{"compound": "MgO", "method": "PET-OMAD-S (machine-learned potential)", "V/N [Å3/atom]": 9.4, "expt.": "volume = 9.33 Å³/atom (298 K, diffraction)"}
{"compound": "MgBa₂S₃", "space_group": "P3̄m1, trigonal", "method": "DFT (PBEsol)", "wavenumber of the lowest-lying optical phonon at the Brillouin zone centre (negative if imaginary) [cm⁻¹]": 66.57, "average ε∞": 5.575, "n_avg (long-wavelength limit, mean over directions)": 2.361, "birefringence (ne − no)": 0.024}
{"compound": "Al₄AgNi₂Rh", "space_group": "P4/mmm, tetragonal", "method": "HISS+SOC", "V/N [Å3/atom]": 13.1}
{"compound": "AlIn3GeO8", "space_group": "Cm", "method": "optPBE-vdW", "CBM effective mass [m_e]": 0.25}
{"compound": "Si₅C₃", "space_group": "R3m, rhombohedral", "method": "WC", "electronic DOS in a window of about ±0.2 eV centered on the Fermi energy [states/eV per atom]": 0.165}
{"compound": "SnHfGe₂O₈", "space_group": "Cm, monoclinic", "method": "DFT (r2SCAN)", "wavenumber of the lowest-lying optical phonon at the Brillouin zone centre (negative if imaginary) [cm⁻¹]": 90.46}
{"compound": "V₂HfScP₂", "space_group": "I4mm, tetragonal", "method": "hybrid DFT (HSE06)", "electronic DOS in a window of about ±0.2 eV centered on the Fermi energy [states/eV per atom]": 0.285, "Hill-averaged shear modulus GH [GPa]": 108.5, "VRH Young's modulus [GPa]": 269.9, "elastic constant C11 [GPa]": 266.2, "elastic constant C12 [GPa]": 161.7, "elastic constant C13 [GPa]": 94.90}
{"compound": "SnBi₂O₅", "space_group": "Cmc2₁, orthorhombic", "method": "PET-OMat-S (machine-learned potential)", "V/N [Å3/atom]": 16.5}
{"compound": "SrAs2Se2S2", "space_group": "P1", "method": "DFT (PBEsol)", "enthalpy of formation [eV per atom]": -0.65}
{"compound": "AlW₃Zr₂", "space_group": "R3̄m, rhombohedral", "method": "DFT (PBEsol)", "intrinsic resistivity at 300 K [μΩ-cm]": 26.6}
{"compound": "W₂NbHfC₄", "space_group": "Pmm2, orthorhombic", "method": "SOGGA11", "electronic DOS in a window of about ±0.2 eV centered on the Fermi energy [states/eV per atom]": 0.393}
{"compound": "AlInScZr", "space_group": "I4/mmm, tetragonal", "method": "PET-MAD-S 1.6 (machine-learned potential)", "vt (polycrystal) [km/s]": 2.864, "Debye characteristic temperature from elastic data [K]": 345.9}